First-principles data

| compound | symmetry | case | theory | calculated band gap [eV] | observed |
|---|---|---|---|---|---|
| WMoSe4 | Pm | atomically thin sheet, N = 2 layers | r2SCAN+rVV10 | 1.27 | Mo0.5W0.5Se2 (monolayer, P63/mmc): optical gap = 1.65 eV (monolayer, 12 K, photoluminescence) |